With DFT-r2SCAN, we obtain for Sc$_{2}$TiO (P6$_{3}$/mmc) (+1% biaxial strain parallel to (0001)) a strain along the (0001) plane normal of -0.396 %. Calculations on RbAgPtF$_{6}$ (P312) with PET-MAD-S 1.6 (machine-learned potential) yield an E$_{f}$ of -1.91 eV atom⁻¹. Calculations on Rb$_{3}$SbO$_{4}$ (Imm2) (same cell size and shape as Cs$_{3}$SbO$_{4}$) with DFT-PBEsol yield a hole eff. mass (directional harmonic avg.) of 3.959 m₀. With MACE-MPA-0+D3(BJ) (machine-learned potential), we obtain for hydrogen bromide phase III (+2.4% biaxial strain parallel to (001)) (remark: doubtful: it relaxed to a cell whose proportions differ from the given one's by over 8%) an atomic volume of 24.2 Å³ per atom. In experiments on unstrained HBr (Cmc21), the volume is 23.36 Å³/atom (diffraction).